DFT results

Calculations on Cu3ZnO4 [P-43m, cubic] with MACE-MPA-0 (machine-learned potential) yield a bulk modulus B of 126 GPa. Calculations on Cd2SeS [C2/m, monoclinic] with HSE yield a theoretical smallest direct gap of 0.774 eV. With HSEsol+SOC, we obtain for delafossite PdCoO2 [R-3m, rhombohedral] a volume of 9.9 Å^3/atom. Calculations on Ni2BiPO7 [Cm, monoclinic] (on the lattice of Ni2VPO7) with HSE yield a lowest zone-center optical phonon frequency (negative if imaginary) of 65.45 cm^-1. With rMS-RPBEl, we obtain for Ti2Pt2Cu2InAl [P-4m2, tetragonal] a volume of 15.1 Å^3/atom. Calculations on B2 NiAl [Pm-3m, cubic] (+3% shear strain between [110] and [001]) with r²SCAN yield a D(E) averaged from about 0.2 eV below to about 0.2 eV above EF of 0.406 states/eV per atom, a mean Fermi velocity ⟨vF⟩ of 7.130 10⁵ m/s, a strain-induced change in total energy of 4.704 meV per atom and a shear stress τ of 4.248 GPa. With HSE, we obtain for CaSrGaSi [Amm2, orthorhombic] a D(E) averaged from about 0.2 eV below to about 0.2 eV above EF of 0.251 states/eV per atom. Calculations on NiAl4Ga [P4/mmm, tetragonal] (on the lattice of NiAl4Si) with DFT-LDA (remark: without LO-TO splitting) yield a top zone-centre optical mode of 351 cm^-1. Calculations on Al2BNP2 [Cm, monoclinic] (on the lattice of Ga2BNP2) with PET-MAD-S 1.6 (machine-learned potential) (remark: without LO-TO splitting) yield a top zone-centre optical mode of 814 cm^-1. Calculations on BaScO3 [Pm-3m, cubic] with vdW-DF-cx yield a theoretical band gap of 0.00 eV. With r²SCAN, we obtain for Nb4InGaC2 [P-6m2] an enthalpy of formation of -0.59 eV/atom. Calculations on Rb2VF4 [I4/mmm, tetragonal] (+1% biaxial strain in the (001) plane) with HSE yield a theoretical band gap of 3.23 eV. With r²SCAN, we obtain for HgGa4Sb4Te [R3m, rhombohedral] a volume of 30.0 Å^3/atom. Calculations on Zr4V2CN5 [P3m1, trigonal] with r²SCAN (remark: doubtful) yield a resistivity ρ at 300 K of 156.0 micro-ohm cm. With r²SCAN, we obtain for Zn2SnGeN4 [I-4] an a-axis lattice constant of 4.647 Å, a unit-cell edge length c of 9.166 Å, a ρ of 6.346 g/cm3, an average distance from each atom to its closest neighbor of 1.938 Å, a distance from zinc to the closest atom in its first coordination shell of 2.035 Å and a largest Zn–ligand distance in the first coordination shell of 2.058 Å. Calculations on RbLuIn2I6 [R3, rhombohedral] with GGA-PBEsol yield a volume of 45.0 Å^3/atom. Calculations on Ta2ZrWC2 [P3m1, trigonal] with GGA-PBEsol yield a volume of 13.9 Å^3/atom. With PET-OMat-S (machine-learned potential), we obtain for NaLi2LaBi2 [P-3m1, trigonal] a G_VRH of 25.65 GPa, a polycrystalline Young's modulus (Hill) of 60.98 GPa, a single-crystal elastic constant C11 of 72.64 GPa, a single-crystal elastic constant C12 of 13.80 GPa, a single-crystal elastic constant C13 of 17.27 GPa and a single-crystal elastic constant C33 of 53.91 GPa. With PET-OMat-S (machine-learned potential), we obtain for Ti6IrBi [Pm-3, cubic] (+1% biaxial strain in the (001) plane) (remark: without LO-TO splitting) a top zone-centre optical mode of 313 cm^-1. Calculations on ScNbO4 [I4_1/a, tetragonal] with r²SCAN yield a theoretical band gap of 3.84 eV. When ScNbO4 (monoclinic wolframite-type, P2/c) is measured, the band gap is 4.8 eV (powder, UV-vis diffuse reflectance). With GGA-PBEsol, we obtain for Cd2Hg3ZnS6 [Cm, monoclinic] a volume of 24.0 Å^3/atom. Calculations on Cs2SrCaCl6 [Fm-3m] with BEEF-vdW yield an electron effective mass of 0.43 m_e. With HSE, we obtain for Mg2Zn4S5Se [Pmm2] a theoretical band gap of 1.11 eV. With SevenNet-l3i5 (machine-learned potential), we obtain for TiMnPt2 [I4/mmm, tetragonal] an enthalpy of formation of -0.76 eV/atom.